First-principles data

Pb₄CaTe₅ (space group I4/m) by r2SCAN → volume per atom 34.6 Å³ per atom
Ga₄Au₂Sr₃ (space group C2/m) by r2SCAN → volume per atom 25.1 Å³ per atom
helvite (Mn₄Be₃Si₃O₁₂S) by HISS (remark: not the ground state) → volume per atom 12.3 Å³ per atom; vs expt.: volume = 12.14 Å³/atom (diffraction)
RhTeCl (space group C2/m) by MACE-MPA-0+D3(BJ) (machine-learned potential) → volume per atom 22.8 Å³ per atom
Ga3Al2As3PSb (space group C2) by HSE06 → volume per atom 23.5 Å³ per atom
Ta₂Ag₂Se₅S (space group Cm) by PET-OMAD-S (machine-learned potential) → volume per atom 20.1 Å³ per atom
TaNb3As2P2 (space group Cm) by PET-MAD-S 1.6 (machine-learned potential) → volume per atom 16.7 Å³ per atom
NiAg₂Sr₂O₂Se₂ (space group I4/mmm) by r2SCAN → volume per atom 18.1 Å³ per atom
In₃Pd₂Sr₂ (space group C2/m) by r2SCAN → volume per atom 25.2 Å³ per atom
Ba2MgB2S6 (space group C2/m) by PET-MAD-S 1.6 (machine-learned potential) → volume per atom 22.6 Å³ per atom
PtFeMnTi (space group F4̄3m) by PET-OMat-S (machine-learned potential) → volume per atom 14.0 Å³ per atom
CoIrSrB₂ (space group I4̄m2) by PET-OMat-S (machine-learned potential) → volume per atom 15.3 Å³ per atom